Computed values

According to HSEsol, B20 NiSi (P2₁3) has a calculated bandgap of 0.0 eV. In the lab, NiSi (Pnma) shows a band gap of 0 eV (a metal, no gap).
According to PBEsol+D3(BJ), Al1 As2 Ga2 In1 P2 (P2) has a formation energy referenced to the P-42m phases of InGa₂AlP₄ and InGa₂AlAs₄ of 6.721 meV/atom.
At the PBEsol level, C1 Ca1 Sn1 Y2 (P4/mmm) shows an in-plane ρ0 × λ (⊥ c) of 100.8 10⁻¹⁶ Ω m², a ρ0λ along c of 87.31 10⁻¹⁶ Ω m², a Poisson's ratio νH in the Hill approximation of 0.173, a polycrystalline P-wave velocity of 5.637 km/s, a shear sound speed (polycrystalline) of 3.546 km/s and a Debye temperature derived from elastic moduli of 408.5 K.
According to r2SCAN, Fe1 O3 Sc1 (Amm2) (fixed TiFeO₃ cell) has a maximum atom-resolved spin moment of 3.873 μ_B. Experimentally, unstrained Fe1 O3 Sc1 (R3c) has an ordered moment of 3.71 μB (for Fe, roughly, at 5 K).
At the MS-B86bl level, Ag1 In1 Sc2 (Pmmm) shows a density of states within about 0.2 eV of the Fermi energy of 0.683 states/eV per atom and a mean magnitude of the group velocity on the Fermi surface of 3.388 10⁵ m/s.
According to PET-OMAD-S+D3(BJ) (machine-learned potential), Ba1 I6 Rb1 Sr1 Tl1 (R3) (remark: doubtful: it relaxed to a cell whose proportions differ from the given one's by over 8%) has a Debye temperature derived from elastic moduli of 70.24 K.
According to r2SCAN, Ag1 In1 Pd1 Pt1 (Pmmm) has a lattice constant a of 3.826 Å, a lattice parameter b of 4.140 Å, a lattice constant c of 4.197 Å, a density of 13.09 g/cm³ and an avg. NN distance rNN of 2.819 Å.
At the SG4 level, Co2PtNiAlSi (I212121) (-1.5% biaxial strain in the (100) plane, other dimensions held) shows a density of states within about 0.4 eV of the Fermi energy of 0.950 states/eV per atom, an E_strained − E_unstrained of 7.944 meV/atom and an average in-plane normal stress (+ tensile, − compressive) of -6.516 GPa.